Compound; Symmetry; System; experiment; Functional; Result
rutile (TiO2); -; (001) surface plane, 5.9-Å-thick slab; ionisation energy = 7.36 eV (single crystal, (001) face, photoelectron spectroscopy); GGA-PBE; IP 6.9 eV
AlZnV2; #123; (110) surface plane, 5.5-Å-thick slab; -; GGA-PBEsol; surface energy per unit area 2.1 J m⁻²
InAgS2; #156; (11-20) surface plane, 4.1-Å-thick slab; -; DFT-LDA; CBM depth below vacuum 4.2 eV
BiS2; #12; (001) surface plane, 22.0-Å-thick slab; -; GGA-PBE; surface energy per unit area 0.1 J m⁻²